- cesium strontium bromide (CsSrBr3) (space group Pnma): DFT-HSE06 ρ_calc 3.782 g/cm3, average nearest-neighbor distance ⟨dNN⟩ 3.159 Å, a-axis lattice constant 10.05 Å, b-axis lattice constant 4.674 Å, c lattice constant 17.21 Å, average of the 6 shortest interatomic distances from the Sr site 3.068 Å
- AlIn3S2Se4 (space group Cm): DFT-HSE06 ρ_calc 3.838 g/cm3, average nearest-neighbor distance ⟨dNN⟩ 2.395 Å, a-axis lattice constant 13.65 Å, b-axis lattice constant 7.483 Å, c lattice constant 7.261 Å, cell angle beta (conventional cell) 118.8 °
- NbHfB2 (space group Amm2): DFT-r2SCAN ρ_calc 10.03 g/cm3, average nearest-neighbor distance ⟨dNN⟩ 2.160 Å, a-axis lattice constant 3.172 Å, b-axis lattice constant 3.388 Å, c lattice constant 9.027 Å, average of the 7 shortest interatomic distances from the Hf site 2.514 Å
- Sc2BN3 (space group C2/m): DFT-r2SCAN ρ_calc 3.648 g/cm3, average nearest-neighbor distance ⟨dNN⟩ 1.752 Å, a-axis lattice constant 10.45 Å, b-axis lattice constant 2.893 Å, c lattice constant 9.299 Å, cell angle beta (conventional cell) 112.4 °
- Ba4Pt4Zn3Cd (space group Imm2): DFT-r2SCAN ρ_calc 8.465 g/cm3, average nearest-neighbor distance ⟨dNN⟩ 2.848 Å, a-axis lattice constant 4.487 Å, b-axis lattice constant 18.20 Å, c lattice constant 7.871 Å, average distance from Zn to its 3 nearest neighbors 2.575 Å
- TiIrCu2 (space group P4/nmm): DFT-r2SCAN ρ_calc 11.37 g/cm3, average nearest-neighbor distance ⟨dNN⟩ 2.526 Å, a-axis lattice constant 3.130 Å, c lattice constant 10.95 Å, average of the 10 shortest interatomic distances from the Ir site 2.653 Å
- Cd2ZnO3 (space group Cc): DFT-r2SCAN ρ_calc 6.412 g/cm3, average nearest-neighbor distance ⟨dNN⟩ 2.043 Å, a-axis lattice constant 5.964 Å, b-axis lattice constant 10.46 Å, c lattice constant 5.914 Å, cell angle beta (conventional cell) 108.3 °
- MoPdGeSi (space group Pmn21): DFT-r2SCAN ρ_calc 8.264 g/cm3, average nearest-neighbor distance ⟨dNN⟩ 2.531 Å, a-axis lattice constant 2.971 Å, b-axis lattice constant 6.069 Å, c lattice constant 6.755 Å, average of the 10 shortest interatomic distances from the Mo site 2.743 Å
- LuMoN3 (space group Cmcm): DFT-r2SCAN ρ_calc 8.019 g/cm3, average nearest-neighbor distance ⟨dNN⟩ 1.938 Å, a-axis lattice constant 3.390 Å, b-axis lattice constant 12.90 Å, c lattice constant 5.926 Å, average of the 7 shortest interatomic distances from the Lu site 2.369 Å
- zirconium(IV) telluride (ZrTe2) (space group P21/m): DFT-r2SCAN ρ_calc 6.446 g/cm3, average nearest-neighbor distance ⟨dNN⟩ 2.943 Å, a-axis lattice constant 5.839 Å, b-axis lattice constant 4.228 Å, c lattice constant 7.596 Å, cell angle beta (conventional cell) 107.9 ° [lab value: ZrTe2 (P-3m1): density = 6.38 g/cm³]
- ilmenite-type magnesium metastannate (space group R-3): DFT-r2SCAN ρ_calc 5.621 g/cm3, average nearest-neighbor distance ⟨dNN⟩ 2.038 Å, a-axis lattice constant 5.265 Å, c lattice constant 14.10 Å, average distance from Sn to its 6 nearest neighbors 2.081 Å [lab value: a = 5.25, c = 14.09 Å (ilmenite, X-ray diffraction)]
- PtCuAl6 (space group P4/mmm): DFT-r2SCAN ρ_calc 5.917 g/cm3, average nearest-neighbor distance ⟨dNN⟩ 2.720 Å, a-axis lattice constant 5.502 Å, c lattice constant 3.898 Å, average of the 12 shortest interatomic distances from the Pt site 2.771 Å
- NbFeNiSi2 (space group I-4m2): DFT-r2SCAN ρ_calc 6.871 g/cm3, average nearest-neighbor distance ⟨dNN⟩ 2.335 Å, a-axis lattice constant 3.603 Å, c lattice constant 9.814 Å, average of the 16 shortest interatomic distances from the Nb site 2.921 Å
- CuAl2-type Ta2Ni: DFT-r2SCAN ρ_calc 15.03 g/cm3, average nearest-neighbor distance ⟨dNN⟩ 2.558 Å, a-axis lattice constant 6.195 Å, c lattice constant 4.843 Å, average of the 10 shortest interatomic distances from the Ni site 2.586 Å [lab value: a = 6.216, c = 4.872 Å (diffraction)]
- scandium orthoaluminate (ScAlO3) (space group R-3c): DFT-r2SCAN ρ_calc 4.230 g/cm3, average nearest-neighbor distance ⟨dNN⟩ 1.911 Å, a-axis lattice constant 5.118 Å, c lattice constant 12.45 Å, average of the 12 shortest interatomic distances from the Sc site 2.581 Å [lab value: ScAlO3 (perovskite, Pnma): density = 4.28 g/cm³]
- TiCu3Al4 (space group P4/mmm): DFT-r2SCAN ρ_calc 5.215 g/cm3, average nearest-neighbor distance ⟨dNN⟩ 2.596 Å, a-axis lattice constant 4.087 Å, c lattice constant 6.604 Å, average of the 12 shortest interatomic distances from the Al site 2.716 Å
- TiNb2VN4 (space group Pmm2): DFT-r2SCAN ρ_calc 7.172 g/cm3, average nearest-neighbor distance ⟨dNN⟩ 2.133 Å, a-axis lattice constant 2.918 Å, b-axis lattice constant 5.343 Å, c lattice constant 5.058 Å, average of the 6 shortest interatomic distances from the V site 2.115 Å
- ZrPt2Ag (space group P4/mmm): DFT-r2SCAN ρ_calc 14.20 g/cm3, average nearest-neighbor distance ⟨dNN⟩ 2.838 Å, a-axis lattice constant 3.469 Å, c lattice constant 5.726 Å, average of the 10 shortest interatomic distances from the Zr site 2.848 Å
- MgZn4SSe4 (space group R3m): DFT-r2SCAN ρ_calc 4.627 g/cm3, average nearest-neighbor distance ⟨dNN⟩ 2.428 Å, a-axis lattice constant 4.001 Å, c lattice constant 49.23 Å, average of the 4 shortest interatomic distances from the Mg site 2.525 Å
- K2CaCd2Te4 (space group C2/m): DFT-r2SCAN ρ_calc 4.476 g/cm3, average nearest-neighbor distance ⟨dNN⟩ 3.033 Å, a-axis lattice constant 17.18 Å, b-axis lattice constant 4.562 Å, c lattice constant 8.585 Å, cell angle beta (conventional cell) 109.8 °
- Fe2PdPtNi4B4 (space group Amm2): DFT-r2SCAN ρ_calc 9.868 g/cm3, average nearest-neighbor distance ⟨dNN⟩ 2.172 Å, a-axis lattice constant 4.400 Å, b-axis lattice constant 7.339 Å, c lattice constant 7.204 Å, average distance from Pd to its 15 nearest neighbors 2.558 Å
- Pb5S4Se (space group C2/m): DFT-r2SCAN ρ_calc 7.589 g/cm3, average nearest-neighbor distance ⟨dNN⟩ 2.986 Å, a-axis lattice constant 14.10 Å, b-axis lattice constant 4.253 Å, c lattice constant 10.42 Å, cell angle beta (conventional cell) 119.5 °
- Y2Mn2CoCuGe4 (space group C222): DFT-r2SCAN ρ_calc 6.812 g/cm3, average nearest-neighbor distance ⟨dNN⟩ 2.563 Å, a-axis lattice constant 5.683 Å, b-axis lattice constant 10.57 Å, c lattice constant 5.687 Å, average of the 4 shortest interatomic distances from the Cu site 2.478 Å
- HfPdAl2 (space group P4/mmm): DFT-r2SCAN ρ_calc 8.530 g/cm3, average nearest-neighbor distance ⟨dNN⟩ 2.850 Å, a-axis lattice constant 4.061 Å, c lattice constant 4.000 Å, average of the 12 shortest interatomic distances from the Al site 2.857 Å
- In2BC2 (space group I4/mmm): DFT-PBEsol ρ_calc 6.601 g/cm3, average nearest-neighbor distance ⟨dNN⟩ 1.783 Å, a-axis lattice constant 3.551 Å, c lattice constant 10.55 Å, average of the 5 shortest interatomic distances from the In site 2.467 Å
- KNaRbIrH6 (space group F-43m): DFT-r2SCAN ρ_calc 3.949 g/cm3, average nearest-neighbor distance ⟨dNN⟩ 2.009 Å, a-axis lattice constant 8.347 Å, average of the 12 shortest interatomic distances from the Na site 2.982 Å
- Sc6As3Te2Se (space group C2/m): DFT-r2SCAN ρ_calc 5.175 g/cm3, average nearest-neighbor distance ⟨dNN⟩ 2.738 Å, a-axis lattice constant 6.843 Å, b-axis lattice constant 11.84 Å, c lattice constant 6.949 Å, cell angle beta (conventional cell) 109.2 °
- lanthanum orthovanadate (LaVO4) (space group I41/a), initially C2/c: DFT-r2SCAN ρ_calc 5.221 g/cm3, average nearest-neighbor distance ⟨dNN⟩ 1.855 Å, a-axis lattice constant 5.203 Å, c lattice constant 11.93 Å, shortest V nearest-neighbor distance 1.723 Å
- Au4Pb4Bi3Sb (space group P-43m): DFT-r2SCAN ρ_calc 11.55 g/cm3, average nearest-neighbor distance ⟨dNN⟩ 2.994 Å, a-axis lattice constant 6.981 Å, average distance from Sb to its 4 nearest neighbors 2.935 Å, average distance from Bi to its 4 nearest neighbors 3.053 Å
- Mo8SiGe3 (space group P422): DFT-r2SCAN ρ_calc 9.306 g/cm3, average nearest-neighbor distance ⟨dNN⟩ 2.547 Å, a-axis lattice constant 6.005 Å, c lattice constant 5.016 Å, average distance from Si to its 10 nearest neighbors 2.565 Å, average distance from Ge to its 10 nearest neighbors 2.592 Å
- Zr3MoPt2Si3 (space group Amm2): DFT-r2SCAN ρ_calc 9.433 g/cm3, average nearest-neighbor distance ⟨dNN⟩ 2.599 Å, a-axis lattice constant 3.821 Å, b-axis lattice constant 11.44 Å, c lattice constant 6.798 Å, average of the 12 shortest interatomic distances from the Pt site 2.855 Å
- CaAl2TiO6 (space group R3): DFT-r2SCAN ρ_calc 4.015 g/cm3, average nearest-neighbor distance ⟨dNN⟩ 1.920 Å, a-axis lattice constant 5.066 Å, c lattice constant 13.28 Å, average of the 6 shortest interatomic distances from the Al site 1.921 Å